VW₇N₈ (P3m1)
functional: GGA-PBEsol
unit-cell edge length a: 5.653 Å
unit-cell parameter c: 5.682 Å
mass density: 15.31 g/cm^3
mean distance to the closest neighbouring atom: 2.133 Å
minimum first-shell coordination distance d_min of W: 2.133 Å
largest W–ligand distance in the first coordination shell: 2.202 Å

InGa3TeSe3 (P3m1), +3% biaxial strain in the (0001) plane
functional: PBE+D3(BJ)
unit-cell edge length a: 4.024 Å
unit-cell parameter c: 15.91 Å
mass density: 5.125 g/cm^3
mean distance to the closest neighbouring atom: 2.569 Å
minimum first-shell coordination distance d_min of Te: 2.788 Å
largest Te–ligand distance in the first coordination shell: 2.788 Å

Ba₈P₄OH₂ (I4/mmm)
functional: GGA-PBEsol
remark: doubtful
unit-cell edge length a: 4.966 Å
P-site bond distance averaged over the first neighbor shell: 3.532 Å

Ta₅WC₆ (Cmmm), under uniaxial strain of -1.5% in the [001] direction
functional: GGA-PBE
unit-cell edge length a: 4.463 Å
b: 13.42 Å
unit-cell parameter c: 4.390 Å
mass density: 14.66 g/cm^3
mean distance to the closest neighbouring atom: 2.195 Å
minimum first-shell coordination distance d_min of W: 2.195 Å

Sn₃Ge₃N₈ (R3)
functional: GGA-PBE
unit-cell edge length a: 10.19 Å
unit-cell parameter c: 6.312 Å
mass density: 6.028 g/cm^3
mean distance to the closest neighbouring atom: 1.910 Å

ScAg₂ (I4/mmm), under uniaxial strain of +1% in the [110] direction
functional: GGA-PBE
unit-cell edge length a: 3.584 Å
unit-cell parameter c: 8.941 Å
mass density: 7.537 g/cm^3
mean distance to the closest neighbouring atom: 2.927 Å
minimum first-shell coordination distance d_min of Ag: 2.927 Å
largest Ag–ligand distance in the first coordination shell: 2.985 Å
experimental value: unstrained ScAg2 (MoSi2 type, I4/mmm): a = 3.519, c = 8.992 Å

Ba₂ZnN₂ (I4/mmm)
functional: GGA-PBEsol
unit-cell edge length a: 4.123 Å
unit-cell parameter c: 12.81 Å
mass density: 5.610 g/cm^3
mean distance to the closest neighbouring atom: 2.130 Å
largest Ba–ligand distance in the first coordination shell: 2.921 Å
experimental value: a = 4.152, c = 13.055 Å (diffraction)

Hf₂ZrTiN₄ (C2/m)
functional: r²SCAN
unit-cell edge length a: 10.49 Å
b: 3.174 Å
unit-cell parameter c: 5.496 Å
mass density: 10.17 g/cm^3
mean distance to the closest neighbouring atom: 2.209 Å
β angle of the conventional unit cell: 99.96 degrees

Pt10GaAlP2 (Pmmm), +1.5% uniaxial strain along [100]
functional: GGA-PBEsol
unit-cell edge length a: 3.956 Å
b: 6.805 Å
unit-cell parameter c: 7.731 Å
mass density: 16.83 g/cm^3
mean distance to the closest neighbouring atom: 2.516 Å
minimum first-shell coordination distance d_min of P: 2.404 Å

Ca₃Cu₂O₄Cl₂ (I4/mmm), under uniaxial strain of -2.4% in the [001] direction
functional: r²SCAN
unit-cell edge length a: 3.846 Å
unit-cell parameter c: 21.02 Å
mass density: 4.082 g/cm^3
mean distance to the closest neighbouring atom: 2.227 Å
minimum first-shell coordination distance d_min of Ca: 2.463 Å
largest Ca–ligand distance in the first coordination shell: 2.488 Å
experimental value: unstrained Ca3Cu2O4Cl2 (I4/mmm): a = 3.863 Å (powder)

Al3As2Sb (P3m1), -1% biaxial strain in the (0001) plane
functional: r²SCAN
unit-cell edge length a: 4.080 Å
unit-cell parameter c: 20.49 Å
mass density: 3.964 g/cm^3
mean distance to the closest neighbouring atom: 2.498 Å
minimum first-shell coordination distance d_min of Sb: 2.581 Å
largest Sb–ligand distance in the first coordination shell: 2.666 Å

cubic calcium titanate (Pm3̄m), under 12 GPa pressure
functional: r²SCAN
unit-cell edge length a: 3.788 Å
mass density: 4.152 g/cm^3
mean distance to the closest neighbouring atom: 2.051 Å
minimum first-shell coordination distance d_min of Ti: 1.894 Å
largest Ti–ligand distance in the first coordination shell: 1.894 Å
volume change: -5.352 %
experimental value: CaTiO3 (cubic perovskite, Pm-3m) at ambient pressure: a = 3.897 Å; CaTiO3 (orthorhombic perovskite, Pnma) at ambient pressure: density 4.03 g/cm³ (from X-ray cell)

Mg₃Y₂As₄ (P4̄3m)
functional: r²SCAN
unit-cell edge length a: 6.385 Å
mass density: 3.512 g/cm^3
mean distance to the closest neighbouring atom: 2.731 Å

Mg3Cd3S4Se2 (Cm)
functional: GGA-PBEsol
unit-cell edge length a: 12.63 Å
b: 3.810 Å
unit-cell parameter c: 10.78 Å
mass density: 4.926 g/cm^3
mean distance to the closest neighbouring atom: 2.643 Å
β angle of the conventional unit cell: 115.2 degrees

CoFe (Amm2)
functional: GGA-PBEsol
unit-cell edge length a: 3.959 Å
b: 2.785 Å
unit-cell parameter c: 11.85 Å
mass density: 8.755 g/cm^3
mean distance to the closest neighbouring atom: 2.404 Å
minimum first-shell coordination distance d_min of Co: 2.397 Å
experimental value: CoFe (phase not stated): density 8.3 g/cm³ (Permendur, nominal 50% Co)

NbMoS4 (R3m), +1.6% uniaxial strain along [1-100]
functional: PBE+D3(BJ)
unit-cell edge length a: 3.262 Å
unit-cell parameter c: 35.15 Å
mass density: 4.926 g/cm^3
mean distance to the closest neighbouring atom: 2.431 Å
minimum first-shell coordination distance d_min of S: 2.412 Å
largest S–ligand distance in the first coordination shell: 2.462 Å